DFT results

With MACE-MPA-0 (machine-learned potential), we obtain for CrWCN (Pmm2, orthorhombic) a bulk modulus of 359 GPa.
Calculations on a MnSbS$_{2}$Br(0 1 0) slab (C2/m, monoclinic) (thickness t = 5.7 Å) with DFT-PBEsol yield a surface energy of 0.57 J/m2.
Calculations on an AlRhCo$_{2}$(1 1 0) slab (Pmmm, orthorhombic) (thickness t = 4.2 Å) with DFT (LDA) yield a net magnetic moment of 0.86 μB/atom.
With PBEsol0, we obtain for the point defect Cu$_\text{Zn}$ (site 1 of 4) in MgZn$_{2}$O$_{3}$ (P3m1, trigonal) (1/12 substitution) (remark: doubtful) a theoretical widest gap near the Fermi level of 2.982 eV. In experiments on MgZn2O3 (alloy, P63mc), the band gap is 3.99 eV (film, optical transmission).
With PBE+D3(BJ), we obtain for an orthorhombic Cu$_{2}$GeSe$_{3}$(1 0 0) slab (Imm2, orthorhombic) (thickness t = 8.1 Å) (remark: doubtful) a density of states within about 0.2 eV of the Fermi level of 0.144 states/eV per atom.
Calculations on the neutral point defect H$_\text{i}$ in Sc$_{2}$AlN$_{3}$ (P2/m, monoclinic) (24-atom cell, chemical potentials of the pure elements) with DFT-PBEsol (remark: doubtful: it includes the strain energy of another functional's geometry) yield a formation energy of 0.87 eV.
With RPBE, we obtain for a Cd$_{2}$HgS$_{2}$Se(11-20) slab (P3m1, trigonal) (thickness t = 6.4 Å) (remark: doubtful: it includes the strain energy of another functional's geometry) a surface energy of 0.28 J/m2.
With WC, we obtain for an Al$_{3}$NPAs(11-20) slab (P3m1, trigonal) (thickness t = 3.7 Å) (remark: doubtful: it includes the strain energy of another functional's geometry) a surface energy of 0.44 J/m2.
With PBE+D3(BJ), we obtain for ZrTe2 (P-3m1) a volume of 28.4 Å³/atom.
With DFT (r2SCAN), we obtain for ordered InP$_{0.25}$As$_{0.75}$ (Pm, monoclinic) a volume of 27.8 Å³/atom.
With PET-OMAD-S (machine-learned potential), we obtain for TiNb$_{2}$TaAl$_{8}$ (Cm, monoclinic) a volume of 15.8 Å³/atom.
With DFT-PBE, we obtain for the neutral point defect Te$_\text{S}$ (3-fold site) in a sheet of GeSb$_{2}$S$_{2}$Te$_{2}$ (supercell size: 28 atoms) (remark: doubtful) an electron affinity of 4.95 eV.
Calculations on the point defect V_{Ba}^0 in double perovskite Ba2CoO6W (30-site supercell) with r2SCAN+rVV10 (remark: doubtful) yield a density of states within about 0.4 eV of the Fermi level of 0.200 states/eV per atom and a spin polarisation near the Fermi level of -97.72 %.
With HSE06@PBE, we obtain for the neutral point defect O$_\text{i}$ in ordered In$_{0.75}$Ga$_{0.25}$N (P6$_{3}$mc, hexagonal) (supercell size: 32 atoms) a theoretical widest gap near the Fermi level of 1.396 eV and a theoretical gap between filled and empty levels of 1.396 eV.
Calculations on a (001) film of Pb (about 7 Å thick) with BLYP yield a work function of 3.66 eV.
With DFT (LDA), we obtain for AlGaPAs (I212121) a volume of 21.0 Å³/atom.
With mBJ, we obtain for Bi substituting for Sn (site 2 of 2) in HfSn3O8 (P2/m) (1 in 6) a theoretical widest gap near the Fermi level of 1.897 eV and a theoretical gap between filled and empty levels of 0.000 eV.
Calculations on a neutral Hf vacancy in HfGeO4 (Cmmm) (48-atom cell) with HSEsol yield a theoretical widest gap near the Fermi level of 1.550 eV, a theoretical gap between filled and empty levels of 0.000 eV, a net spin moment of the cell of 4 μB and a largest spin moment on one atom of 0.765 μB.
With BLYP, we obtain for an ordered W$_{0.5}$Mo$_{0.5}$GeSi(0 1 0) slab (Cmmm, orthorhombic) (thickness t = 16.2 Å) a work function of 4.00 eV.
Calculations on a neutral Sb vacancy (site 2 of 3) in Cu8Sb3As (P4mm) (24-atom cell, from the pure elements) with PET-MAD-S 1.6 (machine-learned potential) yield a formation energy of 1.48 eV.
Calculations on 1T-HfSe2 (P-3m1) with DFT (LDA) yield a theoretical gap between filled and empty levels of 0.165 eV.
With DFT-PBE, we obtain for a RuIrGe$_{2}$(0 1 0) slab (Pmn2$_{1}$, orthorhombic) (thickness t = 11.8 Å) a theoretical band gap of 0.00 eV.
Calculations on an Ac(1 1 0) slab (Fm-3m, cubic) (thickness t = 9.8 Å) with DFT (r2SCAN) yield a surface energy of 0.72 J/m2.
With MACE-MPA-0 (machine-learned potential), we obtain for an AgY(1 1 0) slab (Pm-3m, cubic) (thickness t = 7.6 Å) a surface energy of 0.93 J/m2.